Simulation summary

Co7Ge6Zr4 (#229) was studied in LAK (remark: doubtful: it includes the strain energy of another functional's geometry), where its formation energy equals -0.35 eV per atom. C3PbSi2 (#186) (under biaxial strain of +3% in the (11-20) plane) was studied in GGA-PBEsol, where its lattice constant a equals 3.341 Å, its lattice constant c equals 16.87 Å, its density equals 6.225 g/cm³, its mean distance to the nearest neighbour equals 1.959 Å, its shortest distance from Si to its first shell of neighbours equals 1.872 Å and its longest distance from Si to its first shell of neighbours equals 2.046 Å. In experiments on Ga2O3 (C2/m), the volume is 10.44 Å³/atom (273 K, diffraction). Within GGA-PBEsol, monoclinic Ga2O3 is found to have a volume of 10.6 Å³ per atom. Within PET-OMat-S (machine-learned potential), Ga3InO6 (#8) (uniaxial [001] strain of -3%) is found to have a volume of 11.8 Å³ per atom. Within r²SCAN, CaMnF4 (I4/mcm) is found to have a calculated gap between filled and empty bands at the mesh's k-points, which can be wider than the band gap (0 if under 0.1 eV) of 3.73 eV. HfS8Ti2V (#47) (under biaxial strain of +2% in the (100) plane) was studied in HSE, where its calculated band gap equals 0.00 eV. In experiments on AsIn (F-43m), the formation enthalpy is -58.6 kJ/mol, or -0.304 eV/atom (298 K). Within PBE+D3(BJ), AsIn (#194) is found to have a formation energy of -0.01 eV per atom. Within GGA-PBEsol, CaHfO6SrZr (#216) is found to have a formation energy of -3.33 eV per atom. Within r²SCAN, AgCl6K2Lu (#225) (external pressure of 4 GPa) is found to have a volume of 26.1 Å³ per atom. Within GGA-PBEsol, O6Si2Ti (#21) (+1.5% biaxial (001) strain at constant perpendicular cell length) is found to have a static dielectric constant of 5.5. CGe3Si2 (#44) (uniaxial [001] strain of -1.5%) was studied in LDA, where its calculated band gap equals 0.00 eV. Pb4Se7Sn3 (#166) (+2% biaxial (0001) strain at constant perpendicular cell length) was studied in LDA, where its energy relative to the unstrained cell equals 8.061 meV/atom and its mean in-plane stress, positive in tension equals 2.371 GPa.